First-principles data

Q: What does r2SCAN meta-GGA give for BaMnRhP2 [I-4m2]?
A: The lattice constant a is 3.940 Å and the lattice constant c is 12.35 Å.

Q: What does r2SCAN meta-GGA give for antifluorite Mg2Si?
A: The lattice constant a is 6.328 Å, the density is 2.010 g/cm³, the mean distance to the nearest neighbour is 2.740 Å and the shortest distance between two atoms is 2.740 Å.
When it is measured, a = 6.338 Å (cubic) and the density is 1.988 g/cm³ (CaF2 type).

Q: What does r2SCAN meta-GGA give for Ba3NF3 [P21/m]?
A: The lattice constant a is 7.601 Å, the lattice constant b is 4.052 Å, the lattice constant c is 10.60 Å, the density is 5.025 g/cm³, the mean distance to the nearest neighbour is 2.661 Å and the β of the conventional cell is 102.2 °.

Q: What does r2SCAN meta-GGA give for MgLaSn [P4/nmm]?
A: The lattice constant a is 4.654 Å and the lattice constant c is 7.890 Å.

Q: What does rVV10 give for ordered SnS0.5Se0.5 [R3m]?
A: The lattice constant a is 4.106 Å and the lattice constant c is 23.47 Å.

Q: What does r2SCAN+rVV10 give for Re substituting for Si in 1T-SiTe2 [P-3m1] (1 in 9)?
A: The lattice constant a is 3.824 Å, the lattice constant c is 6.611 Å, the mean distance from the doped site to its 6 nearest neighbours is 2.661 Å and the change in volume per atom is -0.570 %.

Task: estimate the r2SCAN meta-GGA result for a H-for-O substitution in YAuOSe [Cmme] (1 in 8).
Answer: lattice constant a 5.534 Å, lattice constant b 5.594 Å, lattice constant c 9.579 Å, mean distance from the doped site to its 4 nearest neighbours 2.343 Å and change in volume per atom -1.457 %

Task: estimate the r2SCAN meta-GGA result for a P-for-S substitution (next to 2 Cd, 1 Cu and 1 Ga) in CuCdGaS3 [Cm] (1 in 18).
Answer: lattice constant a 12.90 Å, lattice constant b 3.820 Å, lattice constant c 5.585 Å, mean distance from the doped site to its 4 nearest neighbours 2.350 Å and change in volume per atom 0.285 %

Q: What does r2SCAN meta-GGA give for Ir2NiO6 [P42/mnm]?
A: The lattice constant a is 4.456 Å, the lattice constant c is 9.283 Å, the density is 9.713 g/cm³, the mean distance to the nearest neighbour is 1.925 Å and the shortest distance between two atoms is 1.918 Å.

Q: What does r2SCAN meta-GGA give for a Cd-for-Cu substitution in Pt3AgCu2Al2 [Pmmm] (1 in 8)?
A: The lattice constant a is 3.938 Å, the lattice constant b is 4.027 Å, the lattice constant c is 7.229 Å, the mean distance from the doped site to its 12 nearest neighbours is 2.805 Å and the change in volume per atom is 1.952 %.

Task: estimate the r2SCAN meta-GGA result for a Se-for-P substitution in Al6PAsSb4 [P1] (1 in 4).
Answer: lattice constant a 4.262 Å, lattice constant b 8.464 Å, lattice constant c 9.394 Å, mean distance from the doped site to its 4 nearest neighbours 2.605 Å and change in volume per atom 0.585 %

Q: What does r2SCAN meta-GGA give for Ag2CdSiSSe3 [Cm]?
A: The lattice constant a is 8.094 Å, the lattice constant b is 8.196 Å and the lattice constant c is 7.186 Å.

Q: What does HSE06 hybrid DFT give for CdHg3Zn2S6 [P3m1]?
A: The lattice constant a is 4.058 Å and the lattice constant c is 20.04 Å.

Q: What does r2SCAN meta-GGA give for LaPdGa2Si [C2]?
A: The lattice constant a is 5.987 Å, the lattice constant b is 10.59 Å and the lattice constant c is 4.228 Å.

Q: What does r2SCAN meta-GGA give for Cl substituting for Se (site 1 of 2) in NaRhSe2 [R3m] (7.14% Cl)?
A: The lattice constant a is 3.768 Å, the lattice constant c is 20.07 Å, the mean distance from the doped site to its 3 nearest neighbours is 2.706 Å and the change in volume per atom is -0.264 %.

Task: estimate the r2SCAN meta-GGA result for Pd3In7 [Im-3m].
Answer: lattice constant a 9.499 Å
In experiments on Pd3In7 (Im-3m), a = 9.432 Å (single crystal, single-crystal X-ray diffraction).

Task: estimate the r2SCAN meta-GGA result for Zn substituting for Al in NiCu2Al [P4/mmm] (25% Zn).
Answer: lattice constant a 3.541 Å, lattice constant c 3.697 Å, mean distance from the doped site to its 12 nearest neighbours 2.545 Å and change in volume per atom -0.312 %

Q: What does r2SCAN meta-GGA give for an In-for-W substitution in WRh3 [P63/mmc] (1 in 6)?
A: The lattice constant a is 5.472 Å, the lattice constant c is 4.379 Å, the mean distance from the doped site to its 12 nearest neighbours is 2.768 Å and the change in volume per atom is 1.092 %.

Task: estimate the r2SCAN meta-GGA result for a Mg-for-Na substitution in NaAg3HfS4 [P-43m] (1 in 4).
Answer: lattice constant a 6.072 Å, mean distance from the doped site to its 4 nearest neighbours 2.588 Å and change in volume per atom -1.687 %

Q: What does r2SCAN meta-GGA give for a Ge-for-Mg substitution in MgO2 [Pa-3] (1 in 16)?
A: The lattice constant a is 4.869 Å, the mean distance from the doped site to its 6 nearest neighbours is 2.263 Å and the change in volume per atom is 2.203 %.

Task: estimate the r2SCAN meta-GGA result for a Bi-for-Te substitution in RbScTe2 [R-3m] (1 in 14).
Answer: lattice constant a 4.308 Å, lattice constant c 25.63 Å and change in volume per atom -0.012 %

Task: estimate the r2SCAN meta-GGA result for In substituting for Zn in AuCu4Zn4 [I4/mmm] (1 in 12).
Answer: lattice constant a 7.942 Å, lattice constant c 3.834 Å, mean distance from the doped site to its 12 nearest neighbours 2.735 Å and change in volume per atom 2.376 %

Q: What does HSE06 hybrid DFT give for an atomically thin sheet of TiSn3S2Se6?
A: The lattice constant a is 3.723 Å, the lattice constant b is 12.97 Å and the height between the outermost atoms is 3.178 Å.

Q: What does DFT (PBEsol) give for a Te-for-Sb substitution in KLi2Sb [R3m] (1 in 8)?
A: The lattice constant a is 4.747 Å, the lattice constant c is 18.49 Å, the mean distance from the doped site to its 6 nearest neighbours is 2.839 Å and the change in volume per atom is 1.189 %.